Calculations on β′-ZnAg (+2.25% uniaxial strain along [110]) with DFT (PBE) (remark: doubtful: the k-mesh, or the interpolation on it, may be too coarse) yield a volume of 16.2 Å³ per atom. In the lab, unstrained ZnAg (Pm-3m) shows a volume of 15.72 Å³/atom (diffraction). With DFT (PBE), we obtain for MnPtTe2 in P-3m1 (+0.75% uniaxial strain along [11-20]) a volume of 22.1 Å³ per atom. Calculations on rutile germanium oxide in P4_2/mnm, tetragonal with DFT (PBE) yield a volume of 9.6 Å³ per atom. Experiment gives it a volume of 9.23 Å³/atom (diffraction). With SevenNet-0 (machine-learned potential), we obtain for Hf3ZrO8 in I-42m a volume of 11.4 Å³ per atom. Calculations on Zr3Si3N8 in Pm, monoclinic with PET-OMat-S (machine-learned potential) yield a volume of 13.6 Å³ per atom. Calculations on cadmium germanium nitride (CdGeN2) in P3m1, trigonal (at 3 GPa) with DFT (PBEsol) yield a volume of 13.4 Å³ per atom. With DFT (PBEsol), we obtain for In3AlGaAs5 in Cm (+0.5% uniaxial strain along [010]) a volume of 25.9 Å³ per atom. With SevenNet-l3i5 (machine-learned potential), we obtain for strontium hafnium zirconium nitride (Sr2HfZrN4) in C2/m, monoclinic a volume of 14.6 Å³ per atom. With r2SCAN meta-GGA, we obtain for rock-salt titanium(III) nitride (+0.5% uniaxial strain along [001]) a volume of 9.6 Å³ per atom. When unstrained TiN (Fm-3m) is measured, the volume is 9.49 Å³/atom (diffraction). With rigid-ion Morse (force field), we obtain for Ti3GeO8 in Cmmm, orthorhombic (+2.4% biaxial strain in the (010) plane) a volume of 10.6 Å³ per atom. With PET-OMat-S (machine-learned potential), we obtain for tetragonal elemental tantalum in P4_2/mnm, tetragonal a volume of 18.6 Å³ per atom. Experimentally, Ta (P-421m) has a volume of 18.44 Å³/atom (295 K, diffraction). With MACE-MPA-0 (machine-learned potential), we obtain for Cd5SeTe4 in R3m, rhombohedral (+0.8% biaxial strain in the (0001) plane) a volume of 35.8 Å³ per atom. Calculations on titanium ruthenium oxide (TiRuO4) in P-42_1m, tetragonal (-1% biaxial strain in the (100) plane) with DFT (PBEsol) yield a volume of 10.3 Å³ per atom. With PET-MAD-S 1.6 (machine-learned potential), we obtain for the W-Re compound W3Re in P2/m, monoclinic (-1% biaxial strain in the (001) plane) a volume of 15.4 Å³ per atom. Calculations on MgBaOS in R3m, rhombohedral with DFT (PBEsol) yield a volume of 19.6 Å³ per atom. Calculations on α-bismuth iron oxide (+1% biaxial strain in the (0001) plane) with SevenNet-l3i5 (machine-learned potential) yield a volume of 13.1 Å³ per atom. In the lab, unstrained BiFeO3 (R3c) shows a volume of 12.48 Å³/atom (diffraction). Calculations on the Mo-Pt-Ag compound Mo2PtAg in Pmm2, orthorhombic (-1.2% uniaxial strain along [010]) with PET-OMat-S (machine-learned potential) yield a volume of 15.7 Å³ per atom. Calculations on TiNbSi4 in F222 (+0.5% biaxial strain in the (100) plane) with MACE-MPA-0 (machine-learned potential) yield a volume of 14.6 Å³ per atom. Calculations on Cu2LiSbI6 in P4/m, tetragonal with DFT (PBE) (remark: doubtful) yield a volume of 38.2 Å³ per atom. Calculations on hexagonal zinc monoselenide with DFT-LDA yield a volume of 21.4 Å³ per atom. When it is measured, the volume is 22.39 Å³/atom (diffraction). With rigid-ion Morse (force field), we obtain for magnesium zinc oxide (MgZnO2) in P3m1, trigonal (-0.75% biaxial strain in the (11-20) plane) a volume of 11.8 Å³ per atom. With PET-OMat-S (machine-learned potential), we obtain for hafnium titanium oxide (HfTi3O8) in C2/m, monoclinic a volume of 11.2 Å³ per atom. With SevenNet-l3i5 (machine-learned potential), we obtain for the Mn-Fe-Co-Ni compound MnFeCoNi in Pmmm, orthorhombic (remark: doubtful: it relaxed to a cell whose proportions differ from the given one's by over 8%) a volume of 11.3 Å³ per atom. Calculations on cadmium metagermanate (CdGeO3) in R-3c, rhombohedral (-2% biaxial strain in the (0001) plane) with DFT (PBEsol) yield a volume of 10.1 Å³ per atom. In the lab, unstrained CdGeO3 (C2/c) shows a volume of 13.41 Å³/atom (diffraction).